| formula | space group | case | theory | remark | result | experiment |
|---|---|---|---|---|---|---|
| IrPdNi2Si4 | Pm | - | PET-OMat-S (machine-learned potential) | - | isotropic shear modulus μ (Hill approximation) 73.54 GPa; Hill-averaged Young's modulus 192.8 GPa | - |
| MoAg | Cmmm | +1.2% biaxial strain in the (010) plane | DFT-PBEsol | - | ε$_{zz}$ (z normal to the (010) plane) -1.675 % | - |
| CuS2 | Pnnm | +1.5% uniaxial strain along [100] | DFT-PBE | - | longest S bond length in the first coordination shell 2.036 Å; mean transverse normal strain -0.527 % | - |
| AuAg$_{2}$Sn | Pmm2 | - | PET-OMAD-S (machine-learned potential) | without LO-TO splitting | highest-frequency Γ mode without LO–TO splitting 175 1/cm | - |
| Cs2LuAgI6 | Fm-3m | +1.5% shear strain between [110] and [001] | HSE06@PBE | - | calculated minimum vertical band gap 3.235 eV | - |
| wurtzite BeO | P63mc | +2% uniaxial strain along [11-20] | DFT-PBEsol | - | V/N 7.0 Å³/atom | unstrained BeO (P63mc): volume = 6.90 Å³/atom (diffraction) |
| NbW2TaSi5 | Cm | - | rev-vdW-DF2 | - | ΔH$_{f}$ -0.19 eV per atom | - |
| ZnPtF$_{6}$ | R$\bar{3}$ | - | HSEsol | - | calculated energy band gap 4.07 eV | - |
| ZrNi$_{4}$Sn | F$\bar{4}$3m | - | WC | - | near-Fermi-level density of states (DOS, window half-width ≈ 0.2 eV) 0.950 states/eV per atom | - |
| Hf$_{3}$C$_{2}$ | P6$_{3}$/mmc | at 3 GPa | DFT-r2SCAN | - | V/N 14.8 Å³/atom | - |
| calcium monoselenide (CaSe) | Fm$\bar{3}$m | cell parameters taken from CaS | GW (G₀W₀@PBE) | - | calculated minimum vertical band gap 4.522 eV | unstrained CaSe (NaCl type, Fm-3m): smallest direct gap = 4.9 eV (single crystal, 2 K, direct gap at X point) |
| PbZnTe$_{2}$ | P$\bar{4}$m2 | cell parameters taken from HgZnTe$_{2}$ | DFT (LDA) | - | lowest optical phonon frequency at Γ (imaginary shown as negative) -41.17 1/cm | - |
| dihafnium nitride (Hf$_{2}$N) | P4$_{2}$/mnm | biaxially strained by +2% in the (001) plane, cell otherwise fixed | PET-OMat-S (machine-learned potential) | - | strain energy E$_{s}$ 15.77 meV per atom; average in-plane normal stress (+ tensile, − compressive) 7.771 GPa | - |
| TaLi$_{2}$ | Cmmm | - | DFT-PBE | - | calculated energy band gap 0.00 eV | - |
| La5Pb3Br | P63/mcm | - | DFT-r2SCAN | without LO-TO splitting | highest-frequency Γ mode without LO–TO splitting 161 1/cm | - |
| Cd$_{7}$SSe$_{2}$Te$_{4}$ | Cm | - | DFT-PBE | - | shortest bond length from S to its first coordination sphere 2.580 Å; longest S bond length in the first coordination shell 2.648 Å | - |
| GeGa2S4 | R-3m | at 8 GPa | rev-vdW-DF2 | - | (V − V$_{0}$)/V$_{0}$ -11.29 % | - |
| Na4TlMnO4 | Pmn21 | - | DFT-r2SCAN | - | largest local spin magnetic moment μ$_{spin}$ 3.600 μ_B | - |
| BiRuO$_{3}$ | R3c | -2.4% (0001) biaxial strain | PET-OMAD-S (machine-learned potential) | - | strain energy E$_{s}$ 14.06 meV per atom; average in-plane normal stress (+ tensile, − compressive) -7.593 GPa | - |
| ScMnGa$_{3}$ | P4/mmm | - | DFT-PBE | - | net magnetic moment μ 0.16 μB/atom | - |
| ordered GeS$_{0.5}$Se$_{0.5}$ | - | atomically thin sheet, uniaxially strained by +4% along a shortest lattice vector, transverse dimensions unchanged | DFT-PBE | - | calculated energy band gap 1.21 eV | - |
| lithium rubidium sulphate (RbLiSO$_{4}$) | P6$_{3}$ | - | HSE06@PBE | - | calculated minimum vertical band gap 7.124 eV | - |
| SnSrTi$_{2}$O$_{6}$ | P4mm | - | PBE+U | doubtful | m$_{h}$* (harmonic average over directions) 0.738 m₀ | - |
| Sr2TiSnO6 | Fm-3m | -2% biaxial strain in the (001) plane | DFT-PBEsol | - | V/N 12.2 Å³/atom | - |